At the r²SCAN+rVV10 level, Sr3CaH4Br4 in P4mm shows an energy of formation of -1.6 eV/atom.

According to r²SCAN+rVV10, Ba5CrN5 in C2/m has an energy of formation of -1.0 eV/atom.

At the DFT (r2SCAN) level, a substitutionally disordered alloy of Cu2Zn0.75Mg0.25SiSe4 in Pmn21 shows an energy of formation of -0.5 eV/atom.

At the DFT (r2SCAN) level, Ba2NF in R-3m shows an energy of formation of -2.0 eV/atom.

Experiment gives AlO(OH) (Cmc21) a formation enthalpy of -995.3 kJ/mol (powder, high-temperature oxide-melt calorimetry). At the r²SCAN+rVV10 level, gamma-AlO(OH) in Cmc21 shows an energy of formation of -2.5 eV/atom.

According to DFT (r2SCAN), a random alloy of Zr0.75Hf0.25CuSi2 in P4/nmm has an energy of formation of -0.5 eV/atom.

According to DFT (r2SCAN), a substitutionally disordered alloy of Ba5Nb3TaO15 in P-3m1 has an energy of formation of -3.2 eV/atom.

At the DFT (r2SCAN) level, a random alloy of SrSi0.375Ge0.625O3 in C2/c shows an energy of formation of -2.8 eV/atom.